formula  symmetry  system  functional  remark  result  expt.
VSn2Se6  P-31m  -  rVV10  not the ground state; doubtful  elastic constant C33 40.72 GPa; elastic constant C44 7.76 GPa; Poisson's ratio (Hill average) 0.326  -
Fe2BiSbO8  Immm  -  r2SCAN  doubtful: it includes the strain energy of another functional's geometry  formation energy -1.29 eV per atom  -
hexagonal ZrO  -  +0.5% biaxial strain in the (0001) plane  BLYP  -  volume 13.7 Å³ per atom  unstrained ZrO (Fm-3m): volume 12.33 Å³/atom (diffraction)
Sc4NO3  Pm-3m  -  HSE06  without LO-TO splitting  highest zone-center phonon frequency 506 cm⁻¹  -
LaRuZn4  F-43m  -  rVV10  -  volume 17.5 Å³ per atom  -
CaZn2Ga  R-3m  -  HSE06  -  bulk modulus 45 GPa  -
LiMgAg2Au3  C2  -  r2SCAN  -  density 10.79 g/cm³; mean distance to the nearest neighbour 2.780 Å; lattice constant a 5.457 Å; lattice constant b 9.688 Å; lattice constant c 5.525 Å; β of the conventional cell 118.1 °  -
HfTiMoPd  P4mm  +1.2% biaxial strain in the (001) plane  r2SCAN  -  density of states within about 0.2 eV of the Fermi level 0.653 states/eV per atom; mean Fermi velocity 3.930 10⁵ m/s; energy relative to the unstrained cell 4.644 meV/atom; mean in-plane stress, positive in tension 3.762 GPa  -
CaMnRuSi2  I-4m2  spins 120° spiral  LDA  -  density of states within about 0.4 eV of the Fermi level 0.756 states/eV per atom; largest spin moment on one atom 1.803 μB; energy relative to the parallel start 113.4 meV per Mn atom  -
CuGaSTe  Cc  -  PET-MAD-S 1.6 (machine-learned potential)  -  shear modulus (Hill average) 29.34 GPa; Young's modulus (Hill average) 76.30 GPa; Poisson's ratio (Hill average) 0.300; longitudinal speed of sound in a polycrystal 4.375 km/s; transverse speed of sound in a polycrystal 2.338 km/s; elastic Debye temperature 274.8 K  -
CaNiN  P4_2/mmc  -  PBEsol  -  volume 14.3 Å³ per atom  volume 14.98 Å³/atom (diffraction)
MgSn5Se6  C2/m  -  MACE-MPA-0 (machine-learned potential)  -  bulk modulus 44 GPa  -
Ba2BiTaO6  C2/m  +1.5% uniaxial strain along [001], other dimensions held  evGW0@PBEsol  -  onset of strong absorption (10 per μm) 4.286 eV; reflectance at 589 nm 14.86 %; refractive index at 589 nm 2.254; extinction coefficient at 589 nm 0.000; refractive index at 193 nm 2.630; extinction coefficient at 193 nm 1.525  -
MgIn2O4  Cmce  -  MACE-MPA-0 (machine-learned potential)  -  volume 12.9 Å³ per atom  -
UFe2P2  P4/nmm  +1.5% biaxial strain in the (001) plane  MACE-MPA-0 (machine-learned potential)  -  lowest optical phonon at the zone centre (negative if imaginary) 57.61 cm⁻¹  -
Pt7Li3  C2/m  -  r2SCAN  -  calculated band gap 0.00 eV  -
HfRh6Sn  P4/mmm  -  vdW-DF2  -  density of states within about 0.2 eV of the Fermi level 0.786 states/eV per atom  -
Ba2VInAl2S8  P-42m  -  PBEsol  -  calculated band gap 0.26 eV  -
monoclinic BaBiO3  C2/m  at 12 GPa  HSE06  -  calculated smallest direct gap 2.155 eV  -
NbCu2Al  Fm-3m  -  HSE06  -  volume 14.0 Å³ per atom  -
C5H4N2O2  P2_1/m  at 2 GPa  HSE06+D3(BJ)  without LO-TO splitting  highest zone-center phonon frequency 3311 cm⁻¹  -
YSc4Ir5  P4/mmm  +2.4% biaxial strain in the (001) plane, other dimensions held  r2SCAN  doubtful: the k-mesh, or the interpolation on it, may be too coarse  shortest distance from Y to its first shell of neighbours 3.013 Å; longest distance from Y to its first shell of neighbours 3.544 Å  -
Ca4SSe3  R-3m  -  PBEsol  -  volume 24.6 Å³ per atom  -
Ti2NbSb  Ama2  -  PET-OMAD-S (machine-learned potential)  -  formation energy -0.42 eV per atom  -
MnCo4Al5  P4/mmm  +1.5% uniaxial strain along [100]  PET-OMat-S (machine-learned potential)  -  volume 11.9 Å³ per atom  -
In4AlN4As  R3m  -2.4% uniaxial strain along [0001]  PBEsol  -  uniaxial stress, positive in tension -4.434 GPa  -
Pd5AuSn3  P6_3/mcm  at 5 GPa  SG4  -  density of states within about 0.4 eV of the Fermi level 0.333 states/eV per atom  -
Ta5Cr3  P4/mmm  -  PET-OMat-S (machine-learned potential)  -  shear modulus (Hill average) 58.02 GPa; Young's modulus (Hill average) 159.1 GPa; elastic constant C11 328.6 GPa; elastic constant C12 147.5 GPa; elastic constant C13 145.5 GPa; elastic constant C33 324.0 GPa  -
Hf4CB  I41md  -  PBEsol  -  formation energy -0.47 eV per atom  -
Ta2Pd4Hg3  C2/m  -  MS-B86bl  -  density of states within about 0.2 eV of the Fermi level 0.592 states/eV per atom  -
CdNb2O6  C2/m  -  HSE06  -  onset of strong absorption (10 per μm) 5.497 eV; reflectance at 589 nm 12.82 %; refractive index at 589 nm 2.115; extinction coefficient at 589 nm 0.000; refractive index at 193 nm 2.821; extinction coefficient at 193 nm 1.344  -
Mg4Se2I3Br  Cm  -  evGW0@r²SCAN  -  calculated band gap 4.32 eV  -